Computed values

formula	space group	case	functional	remark	result	observed
ZnNiSb2O5	P-1	-	r2SCAN+U+rVV10	-	computed E_gap 2.00 eV	-
ordered CrAs0.5P0.5	P21/m	nonmagnetic calculation	DFT-r2SCAN	-	E_f -0.21 eV atom⁻¹	-
Rb4Pd2O(AsO4)2	P42/m	(100) surface	r2SCAN+rVV10	-	ionization energy 3.41 eV	-
Ti3Nb2Mn7	P-3m1	-	DFT-r2SCAN	-	volume 14.6 Å³ per atom	-
Rh3RuO8	Immm	-	DFT-r2SCAN	the magnetic order is undecided	total magnetic moment per atom 0.00 Bohr magnetons per atom	-
CaAl2HfO6	P4/mmm	-	DFT-r2SCAN	-	E_f -3.20 eV atom⁻¹	-
Sr2ZrO4	Pbca	-	DFT-r2SCAN	-	E_f -3.40 eV atom⁻¹	-
NbV5Au2	P-4m2	-	DFT-r2SCAN	-	E_f -0.12 eV atom⁻¹	-
CuTe	P63/mmc	no spin	r2SCAN+rVV10	-	computed E_gap 0.00 eV	-
BiCuP2Se6	R-3	-	r2SCAN+rVV10	-	volume 25.2 Å³ per atom	volume 24.65 Å³/atom (293 K, diffraction)
LiBe4P3	R-3m	-	DFT-HSE06	-	computed E_gap 1.45 eV	-
YCrCoSi2(001) slab	P4/nmm	-	DFT-r2SCAN	-	surface energy σ 1.81 J/m²	-
MgNi2O4	I41/amd	-	r2SCAN+U	-	modulus of rigidity 64.4 GPa; tensile modulus 171 GPa	-
NaCaBiO4	P4122	-	DD-r2SCANH with spin-orbit coupling	-	computed E_gap 4.34 eV	-
Ba2Mn2Fe7GaO16	P2	-	r2SCAN+U	-	maximum local magnetic moment 4.23 μ_B; magnetization 0.00 T; min(E_non-FM) − E_FM -290 meV per magnetic atom	-
Ba5GeN2	I4/mmm	-	DFT-r2SCAN	-	volume 28.5 Å³ per atom	-
FrRbPa2Te6	Fm-3m	-	DFT-HSE06	-	computed smallest direct gap 0.83 eV	-
CsNiCoF6	Imma	-	r2SCAN+U	-	maximum local magnetic moment 3.13 μ_B; magnetization 0.17 T; min(E_non-FM) − E_FM -59.6 meV per magnetic atom	-
NiRuSbO6(010) slab	Cmmm	-	r2SCAN+U	-	ionization energy 6.59 eV	-
Co2PtSb	I-4m2	-	DFT-r2SCAN	-	mass density 12.60 g/cc; atomisation energy per atom 4.38 eV atom⁻¹; density of states at the Fermi level 0.504 per eV per atom	-
Ba2C3	Cmce	-	DFT-r2SCAN	-	total magnetic moment per atom 0.00 Bohr magnetons per atom	-
LaYMo2N6	Pbcn	-	DFT-r2SCAN	-	total magnetic moment per atom 0.00 Bohr magnetons per atom	-
Mn2GaC	R-3m	-	DFT-r2SCAN	-	B_0 166 GPa	-
VAu5BeSb3	C2/m	-	r2SCAN+rVV10	-	volume 19.6 Å³ per atom	-
Pt2Se	Pm	-	r2SCAN+rVV10	-	mass density 14.30 g/cc; ΔE vs. competing phases 78 meV atom⁻¹; atomisation energy per atom 5.18 eV atom⁻¹; density of states at the Fermi level 0.78 per eV per atom	-
Th4Mn2Ni8Be3Si3As4N4	I4/mmm	-	DFT-r2SCAN	-	modulus of rigidity 57 GPa; tensile modulus 147 GPa	-
ZrTiMnFe3	R3m	-	DFT-r2SCAN	-	total magnetic moment per atom 1.16 Bohr magnetons per atom	-
MnSi2	P4/mmm	double counting: fixed, bands: pbesol, kelvin: 600	PBEsol+DMFT at 600 K with a fixed double counting, paramagnetic	-	DMFT gap in the paramagnetic phase 0.0 eV; DMFT mass enhancement 1.53; Sommerfeld parameter γ per f.u. in dynamical mean-field theory (DMFT) 11.6 mJ/(mol K²); DMFT long-time local moment along one axis in the paramagnetic state, maximum over sites 0.47 μ_B; maximum DMFT instantaneous local moment √⟨m_z²⟩ 1.83 μ_B	-
LiCuIn2Te4	P2221	-	r2SCAN+rVV10	-	B_0 39 GPa	-
Mg3SbP	Pnma	-	r2SCAN+rVV10	-	E_f -0.61 eV atom⁻¹	-
Cu2ZnO2	P212121	-	DFT-r2SCAN	-	E_f -0.82 eV atom⁻¹	-
VRuAs	Pnma	-	DFT-PBEsol	-	modulus of rigidity 84 GPa; tensile modulus 221 GPa	-